Calculated properties

Within r2SCAN, Sc3NiPd [P21/m, no. 11] is found to have a width of the hyperbolic frequency range of 0.00 eV and a mean imaginary dielectric constant ε₂ due to interband transitions at wavelengths of 800 to 2500 nm of 33. barium germanate (BaGeO3) [C2/c, no. 15] was studied in r2SCAN, where its me* (DOS) equals 0.44 m_e, its Nc at 300 K equals 7.3e+18 cm^-3, its energy separation to the next conduction band equals 0.65 eV, its valence-band hole effective mass equals 3.3 m_e, its hole DOS mass mdh equals 4.4 m_e and its valence-band effective DOS at 300 K equals 2.3e+20 cm^-3. Within r2SCAN, EuFeOSe [Cmc21, no. 36] is found to have an electron mass parallel to the c-axis of 0.77 m_e, an effective mass of electrons along the crystallographic a axis of 1.5 m_e and a me* along b of 9.6 m_e. Within r2SCAN, Y8IrCu2 [C2/m, no. 12] is found to have a per-atom electron population of the occupied Y(4d) states of 2.1, an occupied Y 4d band center relative to the Fermi level of -1.45 eV, a per-atom electron population of the occupied Ir(5d) states of 8.0, an occupied Ir 5d band center relative to the Fermi level of -2.76 eV, a per-atom electron population of the occupied Cu(3d) states of 9.6 and an occupied Cu 3d band center relative to the Fermi level of -3.22 eV. Within r2SCAN, Y2Pd3ZnAl4 [P-4m2, no. 115] is found to have a maximum ρλ over the transport axes of 23.0 ×10⁻¹⁶ Ω m². RbPdCr2O8 [P-3, no. 147] was studied in r2SCAN, where its atomic volume equals 15.1 Å³ per atom. Ru3CuAl4 [Pmmm, no. 47] was studied in r2SCAN, where its maximum ρλ over the transport axes equals 20.7 ×10⁻¹⁶ Ω m². Within r2SCAN, Hf6ZnAl [P4/mmm, no. 123] is found to have an interband imaginary permittivity ε″ at 0.5 eV of 70, an interband imaginary permittivity ε″ at 0.75 eV of 51, an interband imaginary permittivity ε″ at 1 eV of 53, an interband imaginary permittivity ε″ at 1.25 eV of 48, an interband imaginary permittivity ε″ at 1.5 eV of 34 and an interband imaginary permittivity ε″ at 2 eV of 25. Within r2SCAN, MgAgAs-type TmAuSn is found to have an atomic volume of 24.2 Å³ per atom. When TmAuSn (F-43m) is measured, the volume is 23.86 Å³/atom (diffraction). Within HSE06, Tl2YGaCl6 [R-3, no. 148] is found to have a computed E_gap of 3.66 eV. La2MgPd3Ga4 [P-4m2, no. 115] was studied in r2SCAN, where its atomic volume equals 20.3 Å³ per atom. Within r2SCAN, ScTi3In3 [P63/m, no. 176] is found to have a modulus of rigidity (G) of 38.3 GPa, an E-modulus of 100 GPa, a Poisson's ratio ν of 0.31, a ρ_calc of 6.29 g/cm^3, a bulk modulus (K) of 85.8 GPa and an AU of 0.08. Within r2SCAN, Sc2Zr2Co3 [I213] is found to have an electric field gradient (EFG) Vzz at scandium nuclei of -1.03 ×10²¹ V/m², an electric field gradient asymmetry η at the scandium nucleus of 0.06, a magnitude of e²qQ/h at the Sc site of 5.50 MHz, a max. NQR freq. (Sc) of 1.18 MHz, an electric field gradient (EFG) Vzz at zirconium nuclei of 3.68 ×10²¹ V/m² and an electric field gradient asymmetry η at the zirconium nucleus of 0.13. Within r2SCAN, Na3GaCr2Se6 [C2/m, no. 12] is found to have a ΔHf of -1.03 eV/atom. Within r2SCAN, ordered PtSe0.25S0.75 [P-4m2, no. 115] is found to have a pressure derivative of the band gap of 18.8 meV/GPa, a computed slope of Eg versus the natural logarithm of volume of -2.42 eV, a computed dE_g^dir/d ln V of -2.42 eV and a bulk modulus (K) of 128 GPa. Within r2SCAN, quadruple perovskite LaCu3Cr4O12 is found to have an antiferromagnetic ordering temperature of 333 K, a magnetic transition temperature (MFA) of 438 K, a θCW of -473 K, a total magnon bandwidth W_mag of 97 meV and a maximum spin wave speed c_max of 33 km s⁻¹. In experiments on it, the Néel temperature is 220 K (quadruple perovskite, coincides with Cu-Cr charge transfer). ZrGeF6 [Cmme, no. 67] was studied in r2SCAN+rVV10, where its conduction-band mass along the layers equals 5.4 m_e, its me* (DOS) equals 6.9 m_e, its Nc at 300 K equals 4.5e+20 cm^-3, its energy separation to the next conduction band equals 0.15 eV, its valence-band hole effective mass equals 1.8 m_e and its hole eff. mass (in-plane) equals 2.0 m_e. Within r2SCAN, ZrCuAl [Imma, no. 74] is found to have a modulus of rigidity (G) of 81.6 GPa, an E-modulus of 202 GPa, a Poisson's ratio ν of 0.24, a ρ_calc of 6.20 g/cm^3, a bulk modulus (K) of 127 GPa and an AU of 0.01. Within r2SCAN, Mg2Ir5GeB2 [P4/mbm, no. 127] is found to have an interband imaginary permittivity ε″ at 3 eV of 13 and an interband imaginary permittivity ε″ at 5 eV of 9.6. Er2Mo3Si4 [P21/c, no. 14] was studied in r2SCAN, where its stiffness coefficient c11 equals 300 GPa, its stiffness coefficient c12 equals 117 GPa, its stiffness coefficient c13 equals 94.8 GPa, its stiffness coefficient c22 equals 296 GPa, its stiffness coefficient c23 equals 88.8 GPa and its stiffness coefficient c33 equals 330 GPa. Within r2SCAN+rVV10, PbGdAuTe3 [Cmcm, no. 63] is found to have a per-atom electron population of the occupied Pb(6s) states of 2.0, an occupied Pb 6s band center relative to the valence band maximum of -8.28 eV, a per-atom electron population of the occupied Pb(6p) states of 1.7, a per-atom electron population of the occupied Gd(5d) states of 2.0, a per-atom electron population of the occupied Gd(4f) states of 7.1 and an occupied Gd 4f band center relative to the valence band maximum of -5.68 eV. Within r2SCAN+rVV10 shifted to the HSE06 gap, K2Li2NpTe4 [C2/m, no. 12] is found to have a computed E_onset − Eg of 0.17 eV, a direct-transition absorption onset at α = 10 × 10⁴ cm⁻¹ of 1.85 eV, a coefficient of direct absorption for 589 nm light of 17 per μm and an ideal PCE at 0.5 μm absorber thickness (direct transitions only) of 26.9 %. Within r2SCAN, the 193Ir nuclear gamma resonance (NGR) spectrum of IrCuAu [P4/nmm, no. 129] is found to have a δIS (Ir, rel. to Ir metal) of 0.07 mm/s. beta-tellurium trioxide was studied in r2SCAN, where its splitting of the top two valence bands equals 0.00 eV.